First-principles data

NbW2S6 in Cm
functional: rev-vdW-DF2
density of states within about 0.2 eV of the Fermi level: 0.324 states/eV per atom

1T-TiSe<sub>2</sub> in #164, isolated sheet, 5L
functional: r²SCAN+D3(BJ)-ATM
density of states within about 0.2 eV of the Fermi level: 0.188 states/eV per atom

iron selenide FeSe in #129, isolated sheet, 1-layer slab
functional: revPBE
remark: doubtful
density of states within about 0.2 eV of the Fermi level: 0.717 states/eV per atom

Nb2CS2 in R-3m
functional: LDA
density of states within about 0.2 eV of the Fermi level: 0.317 states/eV per atom

CoCu in Pmmn, (001) surface, 10.0 Å film
functional: PBEsol
density of states within about 0.2 eV of the Fermi level: 0.961 states/eV per atom
spin polarisation near the Fermi level: -63.89 %
largest spin moment on one atom: 1.619 μB

hafnium titanium selenide HfTiSe<sub>4</sub> in #12, isolated sheet, 1-layer slab
functional: PBE+D3(BJ)
remark: doubtful
density of states within about 0.2 eV of the Fermi level: 0.168 states/eV per atom

ZrVSe<sub>2</sub>Te<sub>2</sub> in #6, isolated sheet, 1-layer slab
functional: LDA
density of states within about 0.2 eV of the Fermi level: 0.596 states/eV per atom
spin polarisation near the Fermi level: 67.41 %
largest spin moment on one atom: 1.629 μB

CrB4 in Immm, (110) surface, 7.3 Å film
functional: PBE
remark: doubtful
density of states within about 0.2 eV of the Fermi level: 0.390 states/eV per atom

Heusler Co<sub>2</sub>FeSi, (1 1 0) facet, 7.8 Å slab
functional: PBE
density of states within about 0.2 eV of the Fermi level: 0.602 states/eV per atom
spin polarisation near the Fermi level: -19.20 %
largest spin moment on one atom: 2.907 μB

rutile VO2 in P42/mnm, (100) surface, 11.5 Å film
functional: r2SCAN
density of states within about 0.2 eV of the Fermi level: 0.341 states/eV per atom
spin polarisation near the Fermi level: 100 %
largest spin moment on one atom: 1.085 μB

Sn, (110) slab, about 12 Å thick, with indium in place of the outermost tin
functional: PBEsol
density of states within about 0.2 eV of the Fermi level: 0.640 states/eV per atom

BP, (110) film, about 10 Å thick, with Sb for the outermost P
functional: WC
density of states within about 0.2 eV of the Fermi level: 0.181 states/eV per atom

C49 TiSi2 in Cmcm, (001) surface, 3.6 Å film
functional: PBE
remark: doubtful
density of states within about 0.2 eV of the Fermi level: 0.705 states/eV per atom

CV<sub>2</sub>, (10-10) slab, about 10 Å thick, with tantalum in place of the outermost vanadium
functional: PBEsol
density of states within about 0.2 eV of the Fermi level: 0.742 states/eV per atom
spin polarisation near the Fermi level: -4.70 %
largest spin moment on one atom: 0.054 μB

MoCo intermetallic in #123, (1 0 1) facet, 17.0 Å slab
functional: r2SCAN
density of states within about 0.2 eV of the Fermi level: 0.781 states/eV per atom

NiPt intermetallic in #12
functional: PBEsol
density of states within about 0.2 eV of the Fermi level: 1.528 states/eV per atom
spin polarisation near the Fermi level: -62.96 %
largest spin moment on one atom: 0.772 μB
lab value: Ni0.5Pt0.5 (alloy, Fm-3m): ordered moment = 0.28 μB (for Ni, magnetic diffuse neutron scattering)

praseodymium oxide Pr<sub>2</sub>O<sub>3</sub> in #164
functional: PBEsol
density of states within about 0.2 eV of the Fermi level: 2.182 states/eV per atom
spin polarisation near the Fermi level: 100 %
largest spin moment on one atom: 1.857 μB

Ti2Mo2CN in Imm2
functional: PBE
density of states within about 0.2 eV of the Fermi level: 0.843 states/eV per atom

CoPtNi intermetallic, (001) slab, thickness ≈ 13 Å, indexed as {0001} in the underlying hexagonal cell, Pd substituted for the outermost Pt
functional: WC
density of states within about 0.2 eV of the Fermi level: 1.294 states/eV per atom
spin polarisation near the Fermi level: -71.71 %
largest spin moment on one atom: 1.927 μB

cobalt nickel silicide CoNiSi<sub>2</sub> in #4
functional: LDA
density of states within about 0.2 eV of the Fermi level: 0.401 states/eV per atom

TaNbAsP in Imm2, (010) surface, 6.9 Å film
functional: PBE
density of states within about 0.2 eV of the Fermi level: 0.528 states/eV per atom

hafnium aluminum nitride Hf<sub>3</sub>AlN in #63, (1 1 0) facet, 9.5 Å slab
functional: RPBE
density of states within about 0.2 eV of the Fermi level: 0.801 states/eV per atom

MnNiTe2 in P-3m1, (10-10) surface, 3.5 Å film
functional: PBEsol
density of states within about 0.2 eV of the Fermi level: 0.727 states/eV per atom
spin polarisation near the Fermi level: -26.82 %
largest spin moment on one atom: 3.715 μB

froodite (Bi<sub>2</sub>Pd), (0 1 0) facet, 4.3 Å slab
functional: PBE
density of states within about 0.2 eV of the Fermi level: 0.572 states/eV per atom

Heusler MnFe<sub>2</sub>Si, (1 1 0) facet, 5.8 Å slab
functional: PBEsol
density of states within about 0.2 eV of the Fermi level: 1.101 states/eV per atom
spin polarisation near the Fermi level: 40.76 %
largest spin moment on one atom: 2.406 μB

RuTi intermetallic, (110) slab, approximately 9 Å thick
functional: PBEsol
density of states within about 0.2 eV of the Fermi level: 0.727 states/eV per atom

Heusler TiFe2Sn in Fm-3m
functional: WC
remark: doubtful
density of states within about 0.2 eV of the Fermi level: 0.124 states/eV per atom

tistarite (Ti<sub>2</sub>O<sub>3</sub>), (0001) facet, 7.0 Å slab
functional: revPBE
density of states within about 0.2 eV of the Fermi level: 1.264 states/eV per atom

Ti in #225, (0 0 1) facet, 8.1 Å slab
functional: r2SCAN
density of states within about 0.2 eV of the Fermi level: 1.613 states/eV per atom

RuCuAl<sub>4</sub> intermetallic in #97, (1 0 0) facet, 8.9 Å slab
functional: PBE
density of states within about 0.2 eV of the Fermi level: 0.563 states/eV per atom

hcp Tc in P63/mmc, (0001) surface, 13.2 Å film
functional: PBE
density of states within about 0.2 eV of the Fermi level: 0.811 states/eV per atom

HFeSe<sub>2</sub> in #62, (1 0 0) facet, 17.9 Å slab
functional: PBEsol
remark: doubtful
density of states within about 0.2 eV of the Fermi level: 0.708 states/eV per atom